Simulation summary

rhombohedral YLuO₃ in R3̄c, no. 167 / GGA-PBEsol / E_f: -3.59 eV per atom
rhombohedral ScYO₃ in R3c, no. 161 / WC (remark: doubtful) / directionally averaged hole effective mass (harmonic mean): 4.593 m0
monoclinic Pt₅RuGe₂Si in Pm, no. 6, +1% biaxial strain parallel to (100) / GGA-PBE / cell volume per atom: 15.5 Å³ per atom
VGe2Bi in R3m / rev-vdW-DF2 / cell volume per atom: 21.6 Å³ per atom
Fe2Co2Ni in I4mm / LDA / near-Fermi-level density of states (DOS, window half-width ≈ 0.2 eV): 1.375 states/eV per atom / spin polarisation near the Fermi level: -61.48 % / maximum site-projected spin moment: 2.466 Bohr magnetons
tetragonal Cs₂AgSbI₆ in P4/mmm, no. 123, +3.6% biaxial strain parallel to (100) / WC / calculated energy band gap: 0.00 eV
monoclinic ordered CdS₀.₅Se₀.₅ in Cm, no. 8 / MACE-MPA-0+D3(BJ) (machine-learned potential) / cell volume per atom: 27.1 Å³ per atom
orthorhombic AlB₃N₄ in Pmm2, no. 25, pressure: 4 GPa / GFN1-xTB (tight binding) / cell volume per atom: 9.6 Å³ per atom
monoclinic Fe₃Co₃PtNi₅ in Pm, no. 6, +2.4% [001] uniaxial strain / PET-OMat-S (machine-learned potential) / cell volume per atom: 11.6 Å³ per atom
CaMgSi₂O₆ diopside, +0.75% [010] uniaxial strain / PBE0@PBE / calculated minimum vertical band gap: 7.508 eV
rhombohedral AlB₃N₂P₂ in R3m, no. 160 / MACE-MPA-0 (machine-learned potential) (remark: without LO-TO splitting) / highest-frequency Γ mode without LO–TO splitting: 758 cm⁻¹
monoclinic ordered MoS₀.₂₅Se₁.₇₅ in Cm, no. 8, -1.6% [010] uniaxial strain / PBE+D3(BJ) / first-shell S bond distance (max.): 2.406 Å / mean lateral strain ε_lat: 0.291 %
orthorhombic Ti₃MoN₂ in Imm2, no. 44, -1.5% [010] uniaxial strain / LDA / cell volume per atom: 11.8 Å³ per atom
Ba3ZrSn2O9 in Cmmm / MACE-MPA-0+D3(BJ) (machine-learned potential) / modulus of rigidity (Hill average): 86.04 GPa / modulus of elasticity (Hill average): 214.9 GPa / ν (Hill average): 0.249 / longitudinal sound velocity v_l (polycrystalline): 6.203 km s⁻¹ / polycrystalline transverse sound velocity: 3.587 km s⁻¹ / θ_D from elastic constants: 484.5 K
rhombohedral GaBP₂ in R3m, no. 160 / PBEsol+SOC / directionally averaged hole effective mass (harmonic mean): 0.260 m0
L21 FeCo₂In, -1.5% biaxial strain parallel to (001) / PET-OMat-S (machine-learned potential) / strain energy per atom: 2.572 meV atom⁻¹ / average in-plane normal stress (+ tensile, − compressive): -2.014 GPa
Mn6AuGaC2 in P4/mmm, +1% biaxial strain in the (100) plane / r²SCAN (remark: doubtful: it includes the strain energy of another functional's geometry) / strain energy per atom: -3.882 meV atom⁻¹
orthorhombic SrMgH₄ in Cmc2₁, no. 36 / HSE06@PBE / calculated minimum vertical band gap: 4.321 eV
tetragonal Cd₂HgS₃ in I4̄m2, no. 119, -2% biaxial strain parallel to (001) / LDA / cell volume per atom: 23.8 Å³ per atom
TaSi3C4 in P3m1 / PET-OMat-S (machine-learned potential) / bulk modulus B_0: 198 GPa
cubic perovskite MgTiO₃ / GGA-PBEsol / modulus of rigidity (Hill average): 91.31 GPa / modulus of elasticity (Hill average): 236.8 GPa / stiffness matrix element C11: 365.3 GPa / stiffness matrix element C12: 108.9 GPa / stiffness matrix element C44: 72.56 GPa
orthorhombic ZnGeN₂ / GGA-PBE / E_f: -0.15 eV per atom
monoclinic ordered Zn₃Ga₀.₅Al₁.₅O₆ in Cm, no. 8 / MACE-MPA-0 (machine-learned potential) / bulk modulus B_0: 163 GPa
tetragonal NiCu₂ in I4/mmm, no. 139, (001)-plane biaxial strain: +1.6%, cell clamped out of plane / GGA-PBE / minimum optical phonon frequency ω_min at the Γ point (imaginary modes negative): 145.7 cm⁻¹
cubic Mo₃Ag in Pm3̄m, no. 221 / PET-OMat-S (machine-learned potential) / bulk modulus B_0: 204 GPa
rhombohedral LiBiO₃ in R3̄c, no. 167, with the lattice vectors of LiNbO₃ / HSE06@PBE / calculated minimum vertical band gap: 2.574 eV [experiment: unstrained LiBiO3 (Pccn): optical gap 1.7 eV (diffuse reflectance)]
tetragonal GdRuNiSi₂ in I4̄m2, no. 119 / GGA-PBE / a-axis lattice constant: 3.985 Å / unit-cell edge length c: 10.07 Å / volumetric mass density: 7.750 g/cm³ / mean distance to the closest neighbouring atom: 2.506 Å / smallest first-neighbour distance of silicon: 2.362 Å / first-shell Si bond distance (max.): 2.498 Å
rock-salt TiN in Fm3̄m, no. 225, +0.75% biaxial strain parallel to (001) / GFN1-xTB (tight binding) / minimum optical phonon frequency ω_min at the Γ point (imaginary modes negative): 267.0 cm⁻¹
wurtzite ZnSe, +2% biaxial strain parallel to (0001) / GGA-PBE / cell volume per atom: 24.2 Å³ per atom [experiment: unstrained ZnSe (P63mc): volume 22.39 Å³/atom (diffraction)]
orthorhombic AuPb₄ in Ccce, no. 68, shear strain of +5.4% between the [100] and [001] directions / GGA-PBEsol / mean distance to the closest neighbouring atom: 2.927 Å / smallest first-neighbour distance of gold: 2.905 Å / first-shell Au bond distance (max.): 3.040 Å
orthorhombic TiMo in Cmmm, no. 65, pressure: 4 GPa / revTPSS / calculated energy band gap: 0.00 eV
trigonal CuCdZn₂O₄ in P3m1, no. 156 / GGA-PBE / near-Fermi-level density of states (DOS, window half-width ≈ 0.2 eV): 0.451 states/eV per atom / spin polarisation near the Fermi level: -50.85 % / maximum site-projected spin moment: 0.331 Bohr magnetons